Simulation summary

RbBr3 (R-3m) | MS2 | mean atomic volume: 53.0 Å^3/atom
V2MoC2 (Cmc21) | PBEsol | mean atomic volume: 10.1 Å^3/atom
ZrB2C (R-3m) | PBEsol | mean atomic volume: 9.9 Å^3/atom
Cu3AsS4 (P-43m), +2% uniaxial strain along [001] | MS-B86bl | mean atomic volume: 18.6 Å^3/atom [measured: unstrained Cu3AsS4 (Pmn21): volume = 18.27 Å³/atom (diffraction)]
In3AlP2Sb2 (P3m1), -0.5% biaxial strain in the (10-10) plane | LAK | mean atomic volume: 30.0 Å^3/atom
C3H5N3O8 (Cmc21), at 8 GPa | MACE-MPA-0+D3(BJ) (machine-learned potential) | mean atomic volume: 8.5 Å^3/atom [measured: C3H5N3O8 (Cmc21) at ambient pressure: volume = 10.48 Å³/atom (293 K, diffraction)]
GdAg2In (Fm-3m) | PBEsol | mean atomic volume: 20.7 Å^3/atom [measured: volume = 21.12 Å³/atom (diffraction)]
InCoS2 (R-3m) | r2SCAN | mean atomic volume: 18.5 Å^3/atom
Pb5HgS6 (C2/m), +0.8% biaxial strain in the (001) plane | r2SCAN | mean atomic volume: 26.0 Å^3/atom
Sc5TiRu8In2 (P2/m) | MACE-MPA-0 (machine-learned potential) | mean atomic volume: 16.4 Å^3/atom
CsCl-type TiCu | EAM (force field) | mean atomic volume: 14.7 Å^3/atom [measured: TiCu (P4/mmm): volume = 14.08 Å³/atom (diffraction)]
GaAl4PAs4 (Imm2) | PBEsol | mean atomic volume: 22.4 Å^3/atom
Rb2AgBiBr6 (Fm-3m), -1% uniaxial strain along [111] | r2SCAN | mean atomic volume: 35.8 Å^3/atom
SrSnS3 (Pm-3m) | PET-MAD-S 1.6 (machine-learned potential) | mean atomic volume: 24.8 Å^3/atom
AgCu3In3 (I4mm) | HSE06 (remark: doubtful: it relaxed to a cell whose proportions differ from the given one's by over 8%) | mean atomic volume: 17.8 Å^3/atom
Ti2WAl2 (C2/m), at 10 GPa | HSE06 | mean atomic volume: 15.0 Å^3/atom